## tetragonal Hf2Ge (space group I4/mcm, #140)
MS-PBEl results
calculated bandgap energy: 0.00 eV
experiment: band gap = 0 eV (metallic, no gap)

## SrCa2O3 (space group P-3m1)
TPSS results
remark: doubtful: it includes the strain energy of another functional's geometry
ΔH_f: -2.93 eV per atom

## mitrofanovite Pt3Te4 (space group R-3m)
r2SCAN results
lattice constant a: 4.007 angstrom
c: 36.92 angstrom
experiment: a = 3.987, c = 35.361 Å (powder X-ray diffraction)

## Ti2Nb3N5 (space group C2/m), (010) surface, 4.3 Å film
HSE06 results
WF: 2.53 eV

## tetragonal CaLa4Zn5 (space group P4/mmm, #123), (110)-oriented surface, 5.2 Å film
HSE06 results
WF: 2.83 eV

## trigonal Cs3F2Cl (space group P-3m1, #164), (10-10)-oriented surface, 11.4 Å film
r2SCAN results
E_vac − E_CBM: 0.85 eV

## tetragonal Pb4CdS5 (space group I4/m, #87), (100)-oriented surface, 9.2 Å film
HSE06 results
surface energy: 0.29 J/m²

## monoclinic InGa2AlO6 (space group C2/c, #15), (010)-oriented surface, 9.0 Å film
sX-LDA results
E_vac − E_CBM: 5.33 eV

## triclinic Ba3Sr3Ca8 (space group P-1, #2), V_Sr^× (next to 4 Ba, 6 Ca and 2 Sr), 28-atom cell, from the pure elements
r2SCAN results
formation enthalpy: 0.85 eV

## tetragonal TaPt2 (space group I4/mmm, #139), (001)-oriented surface, 8.4 Å film
r2SCAN+SOC results
density of states N(E) averaged over approximately E_F ± 0.2 eV: 0.746 states/eV per atom

## rhombohedral Sc3IrO (space group R-3c, #167), (10-10)-oriented surface, 3.5 Å film
HSE06 results
remark: doubtful: it includes the strain energy of another functional's geometry
surface energy: 1.23 J/m²

## CaZrIr2 (space group P4/mmm), neutral Zr-on-Ir antisite, 32-atom cell, from the pure elements
r2SCAN+SOC results
formation enthalpy: 2.55 eV

## orthorhombic Mg8Ag2In (space group Imm2, #44), (010)-oriented surface, 14.2 Å film
PBEsol results
remark: doubtful
density of states N(E) averaged over approximately E_F ± 0.2 eV: 0.451 states/eV per atom

## rhombohedral SnGe3 (space group R-3, #148), (11-20)-oriented surface, 15.5 Å film
LDA results
remark: doubtful: it includes the strain energy of another functional's geometry
surface energy: 0.85 J/m²

## cubic Li3MnPt4Sn4 (space group P-43m, #215)
HSE12s results
remark: not the ground state
calculated bandgap energy: 0.00 eV

## Bi2O2BrI (space group P4mm), sheet, 1 layer
HSE06+D3(BJ) results
effective mass of electrons: 0.23 m0